DFT results

We ran PBEsol on Sn3CGe2 (I-4m2) (ε_[110] = +1.5%, uniaxial) and found that its mean transverse strain is -0.488 %. When sodium peroxide (NaO) (Immm) is calculated with r2SCAN, the volume is 12.8 Å³ per atom. When NaO (P-62m) is measured, the volume is 12.48 Å³/atom (diffraction). We ran PBE on Lu4Fe3B6 (C2/m) and found that its lattice constant a is 9.259 Å, its lattice constant b is 5.261 Å, its lattice constant c is 7.122 Å and its β of the conventional cell is 103.4 °. When yttrium orthoaluminate (YAlO3) (R-3c) (ε_[0001] = +0.5%, uniaxial) is calculated with PBEsol (remark: without LO-TO splitting), the top optical phonon is 760 cm⁻¹. When NiCo5Ir2 (C2/m) (ε_[100] = -1.6%, uniaxial) is calculated with PBEsol, the longest distance from Ir to its first shell of neighbours is 2.586 Å and the mean transverse strain is 0.406 %. When 3R-MoSe2 (R3m) (-1.5% biaxial strain in the (0001) plane) is calculated with rev-vdW-DF2 (remark: without LO-TO splitting), the top optical phonon is 342 cm⁻¹. In the lab, MoSe2 (bilayer, P63/mmc) shows a highest zone-centre phonon of 354 cm⁻¹ (few layers, 2 layers, 4 K, near-resonant Raman). We ran MACE-MPA-0 (machine-learned potential) on ZrNbSr2O6 (I4/m) and found that its lowest optical phonon at the zone centre (negative if imaginary) is -72.78 cm⁻¹. When ordered Ge0.25Si0.75 (Cm) ((001) in-plane biaxial strain of -3%) is calculated with AM05 (remark: doubtful: the gap is so narrow that the bands may be crossed or inverted), the calculated smallest direct gap is 0.312 eV. We ran PBE+U on HgFe2N2O8 (Fddd) and found that its net moment is 0.00 μB per atom. When ZrSi7C8 (Pm) is calculated with PBEsol, the bulk modulus is 205 GPa. We ran LDA on Ni3Fe3Se8 (C2/m) and found that its shortest distance from Se to its first shell of neighbours is 2.293 Å and its longest distance from Se to its first shell of neighbours is 2.468 Å. We ran RPBE on zinc-blende gallium antimonide (F-43m) and found that its volume is 31.1 Å³ per atom. When CoFeMn2 (P4/mmm) is calculated with MEAM (force field), the volume is 11.7 Å³ per atom. We ran PBE on Bi2MnCrYb (P3m1) (ε_biax = +3% in the (0001) plane, all other strains zero) (remark: 4f moments left out) and found that its net moment is 0.10 μB per atom. We ran PBE on wurtzite mercuric selenide (P63mc) (at the lattice parameters of CdSe) and found that its mean distance to the nearest neighbour is 2.684 Å and its mean distance from the Hg site to its 4 nearest neighbours is 2.686 Å. We ran r2SCAN on alpha-zirconium (remark: without LO-TO splitting) and found that its top optical phonon is 145 cm⁻¹. When TiZrHfN3 (I4mm) is calculated with MACE-MPA-0 (machine-learned potential), the bulk modulus is 269 GPa. We ran HSE06 on sodium iodide (NaI) (Fm-3m) (P = 2 GPa) and found that its calculated smallest direct gap is 4.997 eV. Experiment gives NaI (rock salt, Fm-3m) at ambient pressure a band gap of 5.9 eV (mostly low-temperature values). When Al6CoRh3Ru2 (Pmmm) is calculated with MACE-MPA-0 (machine-learned potential), the bulk modulus is 199 GPa. When orthorhombic silicon disulfide is calculated with PBEsol0, the calculated band gap is 4.39 eV. We ran PET-OMat-S (machine-learned potential) on ordered Hf0.25Zr0.25Ti0.5O2 (C222) ((001) in-plane biaxial strain of -0.75%) and found that its volume is 13.0 Å³ per atom. We ran PBE on A-site-ordered spinel Cr4GaCuS8 (ε_[111] = +2%, uniaxial) (remark: doubtful) and found that its mean transverse strain is -0.557 %. We ran MACE-MPA-0 (machine-learned potential) on a two-dimensional structure of W3S4Se2 (in-plane ε_xx = ε_yy = +4.5%) and found that its energy relative to the unstrained cell is 50.50 meV/atom and its mean in-plane stress, positive in tension is 5.508 N/m. We ran PBEsol on BiLiCe (F-43m) and found that its volume is 25.2 Å³ per atom. When chromium arsenide (CrAs) (P63/mmc) is calculated with PBE, the density is 6.511 g/cm³, the mean distance to the nearest neighbour is 2.531 Å, the lattice constant a is 3.647 Å, the lattice constant c is 5.620 Å and the mean distance from the As site to its 6 nearest neighbours is 2.531 Å. In the lab, CrAs (B31 (MnP type), Pnma) shows a density of 6.81 g/cm³. We ran PBEsol on VTi2 (P-6m2) and found that its density of states within about 0.2 eV of the Fermi level is 1.412 states/eV per atom and its mean Fermi velocity is 2.151 10⁵ m/s. When In2BP2As (Imm2) is calculated with PBEsol, the energy of formation is -0.06 eV per atom. When Ba2ZrTiO6 (P4/mmm) (+3% uniaxial strain along [001]) is calculated with PET-OMat-S+D3(BJ) (machine-learned potential), the volume is 14.1 Å³ per atom. We ran PBE on NbTi3Si8 (Cm) and found that its density of states within about 0.4 eV of the Fermi level is 0.351 states/eV per atom. When ordered Ba0.5Sr0.5ZrO3 (Fm-3m) is calculated with WC, the energy of formation is -3.49 eV per atom. We ran rev-vdW-DF2 on TiCuPbO4 (I4mm) and found that its lattice constant a is 3.670 Å, its lattice constant c is 12.88 Å, its density is 7.327 g/cm³ and its mean distance to the nearest neighbour is 2.029 Å. When AlIn3PAs3 (Pm) (at 6 GPa) is calculated with PBE, the longest distance from P to its first shell of neighbours is 2.524 Å and the change in volume is -8.316 %.